HSE06 predicts that Hf<sub>4</sub>VCrN<sub>4</sub> [Cm] has a calculated energy gap of 0.00 eV. SOGGA11 predicts that ordered HgSe<sub>0.8</sub>Te<sub>0.2</sub> [R3m] has a calculated energy gap of 0.00 eV. MACE-MPA-0 (machine-learned potential) predicts that Hf<sub>6</sub>VSb<sub>2</sub> [P-62m] (shear strain of +5.4% between the [1-100] and [0001] directions) has an energy relative to the unstrained structure of 13.57 meV atom⁻¹ and a shear stress τ of 3.774 GPa. PBEsol predicts that Na<sub>2</sub>FeC<sub>5</sub>N<sub>6</sub>H<sub>4</sub>O<sub>3</sub> [Pnnm] (biaxial ε<sub>∥</sub> = -2%, (001) plane) has a volume per atom of 13.2 Å³/atom. When unstrained Na2FeC5N6H4O3 (Pnnm) is measured, the volume is 13.42 Å³/atom (11 K, diffraction). rev-vdW-DF2 predicts that Mo<sub>3</sub>Se<sub>4</sub>Te<sub>2</sub> [P3m1] has a calculated smallest direct gap of 0.645 eV. r2SCAN predicts that Co<sub>2</sub>AlSi [Fm-3m] (AFM stacking of FM (001) layers) has a volume per atom of 10.8 Å³/atom. LDA gives ScCrO<sub>4</sub> [I4<sub>1</sub>/amd] (initial space group I41/amd) a magnetic moment of 0.16 μ_B/atom. r²SCAN+D3(BJ) gives C<sub>14</sub>H<sub>14</sub>N<sub>4</sub>O<sub>6</sub> [P-1] (P = 3 GPa) a minimum optical phonon frequency ω<sub>min</sub> at the Γ point (imaginary modes negative) of 52.79 cm^-1.